DFT results

With MACE-MPA-0 (machine-learned potential), we obtain for Cs2SnGeCl2Br4 (Cm) (1:1 superlattice) a bulk elastic modulus of 11 GPa.
With r2SCAN meta-GGA, we obtain for YLu (P-3m1) (4:4 superlattice) a cell volume per atom of 31.2 A^3/atom.
With DFT (PBEsol), we obtain for CsAuSe2 (P4/mbm) an average electron effective mass of 0.52 m_e.
Calculations on a 2D form of SiS2 (untwisted bilayer, S over a subsurface S site of the other layer) with HSE12s yield a theoretical direct band gap of 2.927 eV.
With MVS, we obtain for SnGeSe4 (P2221) (2:2 superlattice) an optical transition energy (median) of 5.713 eV.
Calculations on Sc2SeSF2 (P4mm) (1 + 1 superlattice) with r2SCAN meta-GGA yield a cell volume per atom of 14.5 A^3/atom.
Calculations on wurtzite InP (P63mc) with DFT-LDA yield an arithmetic mean of the Voigt and Reuss shear moduli of 33.94 GPa, a polycrystalline Young's modulus (Hill) of 88.03 GPa, an elastic stiffness constant C11 of 121.2 GPa, an elastic stiffness constant C12 of 53.23 GPa, an elastic stiffness constant C13 of 40.04 GPa and an elastic stiffness constant C33 of 141.1 GPa. Measurements on InP (F-43m) find a shear modulus of 34.3 GPa (isotropic average of measured elastic constants). Measurements on InP (zincblende, F-43m) find a Young's modulus of 93.8 GPa (isotropic polycrystal average).
Calculations on Hf4ZrTiN2 (Cmmm) (1:1 superlattice) with HISS yield a cell volume per atom of 17.0 A^3/atom.